Task: estimate the DFT (PBEsol) result for hcp Mg [P63/mmc] (+3% biaxial strain in the (0001) plane) (remark: doubtful: the k-mesh, or the interpolation on it, may be too coarse; without LO-TO splitting).
Answer: top optical phonon 252 cm⁻¹
In the lab, unstrained Mg (hcp, P63/mmc) shows a highest zone-centre phonon of 7.23 THz (290 K, Γ3+ mode, from force-constant fit to measured phonon data).

Q: What does hybrid DFT (HSE06) give for tetragonal CoIn6 [P4/mmm, No. 123]?
A: The volume is 23.1 Å³ per atom.

Q: What does N12 give for Sn4C2TeSe [P-6m2] (remark: doubtful: it relaxed to a cell whose proportions differ from the given one's by over 8%)?
A: The energy of formation is 0.60 eV per atom.

Task: estimate the PBEsol+SOC result for orthorhombic LaCrC2 [Amm2, No. 38] (at 4 GPa).
Answer: net moment 0.30 μB per atom

Q: What does DFT (PBEsol) give for FePt4Zn [P4/mmm] (-4.5% biaxial strain in the (001) plane, other dimensions held) (remark: doubtful)?
A: The magnetocrystalline anisotropy (positive for an easy axis) is 0.784 meV/atom and the magnetocrystalline anisotropy per volume (positive for an easy axis) is 9.751 MJ/m³.

Task: estimate the hybrid DFT (HSE06) result for tetragonal ZrTa2Fe3 [P4/mmm, No. 123] (ferromagnetic (100) sheets with alternating magnetization).
Answer: calculated band gap 0.00 eV

Q: What does MACE-MPA-0 (machine-learned potential) give for orthorhombic Sc6ZrNb [Pmm2, No. 25]?
A: The energy of formation is 0.02 eV per atom.

Task: estimate the DFT (PBEsol) result for monoclinic Zn4SeTe2S [Cm, No. 8].
Answer: hole mass (harmonic mean over directions) 0.250 m_e

Q: What does DFT (PBEsol) give for orthorhombic Zr4TiAl3 [Fmmm, No. 69]?
A: The energy of formation is -0.33 eV per atom.

Task: estimate the rMS-RPBEl result for GaNi2Al [Fm-3m].
Answer: energy of formation -0.56 eV per atom

Q: What does SCAN give for monoclinic C8H6S2 [P21/c, No. 14] (uniaxial [001] strain of -0.75%)?
A: The mean electron mass is 2.84 electron masses.

Task: estimate the hybrid DFT (HSE06) result for tetragonal WRu2Ni [P4/mmm, No. 123].
Answer: calculated band gap 0.00 eV

Task: estimate the optB88-vdW result for CsRbCaFeH6 [P3m1].
Answer: mean electron mass 0.65 electron masses

Q: What does MS2 give for tetragonal ScFeBC [P4/nmm, No. 129] (remark: doubtful: it includes the strain energy of another functional's geometry)?
A: The energy of formation is -0.43 eV per atom.

Task: estimate the HSE06+D3 result for monoclinic C8H20AuF6N4P [C2/m, No. 12] (at 3 GPa).
Answer: lattice constant a 11.95 Å, lattice constant b 6.635 Å, lattice constant c 8.234 Å, density 2.642 g/cm³, mean distance to the nearest neighbour 1.217 Å and shortest distance from Au to its first shell of neighbours 2.040 Å
In experiments on C8H20AuF6N4P (C2/m), a = 12.255, b = 7.216, c = 8.599 Å (single crystal, 90 K, single-crystal X-ray diffraction, on the paper's own axes).

Task: estimate the MS1 result for VFeCoGa [F-43m] (+0.8% uniaxial strain along [001]).
Answer: net moment 0.25 μB per atom